Ba3Ga2Ge4O14 (P321): theory against experiment

Volume
- calculated, r²SCAN: 14 Å³/atom
- measured: 14.34 Å³/atom (diffraction)